PET-OMat-S (machine-learned potential) gives Y2Ni4In3 (space group P-3m1) an atomic volume of 18 Å3/atom. r2SCAN meta-GGA gives tetragonal YZnAsO (space group P4/nmm, no. 129) an atomic volume of 17 Å3/atom. GGA-PBEsol gives orthorhombic Ga₂ZrO₅ (space group Cmcm, no. 63) an atomic volume of 12 Å3/atom. r2SCAN+D3(BJ)-ATM predicts that 6R-TaSe2 (space group R3m) (at 1.5 GPa) has an atomic volume of 21 Å3/atom. In the lab, TaSe2 (P63/mmc) at ambient pressure shows a volume of 21.75 Å³/atom (diffraction).